DFT results

Calculations on tetragonal TaNb [P4/mmm, tetragonal] with MACE-MPA-0 (machine-learned potential) (remark: without LO-TO splitting) yield a highest-frequency Γ mode without LO–TO splitting of 147 cm^-1.
Calculations on Sn2GeSi [P3m1] (+0.75% biaxial strain in the (0001) plane) with PET-OMAD-S (machine-learned potential) (remark: without LO-TO splitting) yield a highest-frequency Γ mode without LO–TO splitting of 322 cm^-1.
Calculations on rock-salt indium nitride (lattice parameters set to HfN values) with DFT-PBE (remark: without LO-TO splitting) yield a highest-frequency Γ mode without LO–TO splitting of 348 cm^-1. When InN (F-43m) is measured, the highest zone-centre phonon is 457 cm⁻¹ (film, Raman scattering).
With DFT-PBEsol, we obtain for hexagonal Co2ThH2 [P6/mmm, hexagonal] (remark: without LO-TO splitting) a highest-frequency Γ mode without LO–TO splitting of 1176 cm^-1.
With PET-MAD-S 1.6 (machine-learned potential), we obtain for Li2Ca4HgCd [R-3m] (remark: without LO-TO splitting) a highest-frequency Γ mode without LO–TO splitting of 264 cm^-1.
With DFT (r2SCAN), we obtain for hexagonal CaKCO3F [P-6m2, hexagonal] (remark: without LO-TO splitting) a highest-frequency Γ mode without LO–TO splitting of 1475 cm^-1.
With DFT-PBEsol, we obtain for rock-salt lanthanum arsenide (under 2 GPa pressure) (remark: without LO-TO splitting) a highest-frequency Γ mode without LO–TO splitting of 138 cm^-1.
Calculations on fluorite-type cobalt disilicide [Fm-3m, cubic] (uniaxially strained by -0.5% along [111]) with DFT (r2SCAN) (remark: without LO-TO splitting) yield a highest-frequency Γ mode without LO–TO splitting of 352 cm^-1.